Compound; Space group; Functional; Volume per atom [Å³/atom]; experiment
NbPSe; Immm; r2SCAN+rVV10; 17; volume 17.15 Å³/atom (diffraction)
Td-WTe2; -; r2SCAN+rVV10; 26; -